Calculated properties

Compound; Symmetry; Case; Theory; Remark; Maximum zone-center phonon frequency (no LO-TO splitting) [cm^-1]; lab value
CaV2PdO8; P-3; on the lattice of BaV2PdO8; DFT (r2SCAN); without LO-TO splitting; 936; -
SrZnAsI; R-3m; on the lattice of CaZnAsI; PET-OMat-S+D3(BJ) (machine-learned potential); without LO-TO splitting; 222; -
Zr₂NbCo₆Sn₃; Immm; -; DFT (r2SCAN); without LO-TO splitting; 238; -
kesterite Cu₂CdGeSe₄; I4̄; -; DFT (LDA); without LO-TO splitting; 251; Cu2CdGeSe4 (Pmn21): highest zone-centre phonon = 277 cm⁻¹ (powder, 295 K, micro-Raman)
ordered In₀.₇₅Ga₀.₂₅Se₀.₇₅S₀.₂₅; Cm; pressure: 4 GPa; r2SCAN+D3(BJ); without LO-TO splitting; 307; -
TaNiSi; F4̄3m; under biaxial strain of +1% in the (001) plane; HISS; without LO-TO splitting; 329; -
RbGeH2; C2; -; hybrid DFT (HSE06); without LO-TO splitting; 1776; -
ReB2; R-3m; +1.6% biaxial strain in the (10-10) plane; DFT (PBEsol); without LO-TO splitting; 861; -
Fe₃MnCo₂; Cmmm; -; PET-OMat-S (machine-learned potential); without LO-TO splitting; 247; -
HfTaZnGa; I-4m2; -; hybrid DFT (HSE06); without LO-TO splitting; 212; -
InMg; P4/mmm; -; SevenNet-0 (machine-learned potential); without LO-TO splitting; 166; -
Cd3PbSe4; R3m; on the lattice of Cd3HgSe4; hybrid DFT (HSE06); without LO-TO splitting; 213; -
Pb2InO3F; P4/nmm; -; HISS; without LO-TO splitting; 664; -
PbCl₄; C2/c; pressure: 1.5 GPa; HSE06+D3(BJ); without LO-TO splitting; 359; -
In2AlGaAs2Sb2; Pm; +3% biaxial strain in the (001) plane, other dimensions held; DFT (PBEsol); without LO-TO splitting; 302; -
RbBrF₆; R3̄m; under biaxial strain of +3% in the (101̄0) plane, other dimensions fixed; hybrid DFT (HSE06); without LO-TO splitting; 591; unstrained RbBrF6 (R-3): highest zone-centre phonon = 564 cm⁻¹ (powder, Raman spectroscopy at room temperature)
V₂AlZn₅; C222; -; hybrid DFT (HSE06); without LO-TO splitting; 277; -
Rb₂ZnCl₂Br₂; I4/mmm; -; hybrid DFT (HSE06); without LO-TO splitting; 184; -
MgCrCl₆; R3̄; -; DFT (PBEsol); without LO-TO splitting; 321; -
V₃Mo₃Sb₂; R32; -; PET-OMat-S (machine-learned potential); without LO-TO splitting; 262; -
Ge2SnS2Se4; P3m1; -; r2SCAN+D3(BJ); without LO-TO splitting; 352; -
Pt3Pd; Pm-3m; -; PET-OMat-S (machine-learned potential); without LO-TO splitting; 195; -
SnS₂; R3̄m; under biaxial strain of -1.6% in the (0001) plane; rVV10; without LO-TO splitting; 341; unstrained SnS2 (P-3m1): highest zone-centre phonon = 339 cm⁻¹ (single crystal, room-temperature far-infrared reflectivity)
RuLiO₃; Pmmm; -; MACE-MPA-0 (machine-learned potential); without LO-TO splitting; 780; -
V2CAl; R-3m; -; DFT (PBEsol); without LO-TO splitting; 737; -
CdSiGeO5; C2/c; -; MACE-MPA-0 (machine-learned potential); without LO-TO splitting; 863; -
CsK₂ScP₂O₈; P3̄m1; -; hybrid DFT (HSE06); without LO-TO splitting; 1172; -
Se; C2/m; -; vdW-DF; without LO-TO splitting; 344; Se (trigonal selenium, P3121): highest zone-centre phonon = 237 cm⁻¹ (single crystal, A1, Raman)
Zn2Pb2SnS5; R3m; -; PET-OMat-S+D3(BJ) (machine-learned potential); without LO-TO splitting; 269; -
Rb₂PdS₂; Immm; using the K₂PdS₂ cell parameters; DFT (PBEsol); without LO-TO splitting; 338; -
GaAl₂P₂N; Imm2; -; PET-OMat-S (machine-learned potential); without LO-TO splitting; 513; -
ZrSnS₂Te₂; P3m1; uniaxial strain ε = +1.5% along [112̄0]; rVV10; without LO-TO splitting; 280; -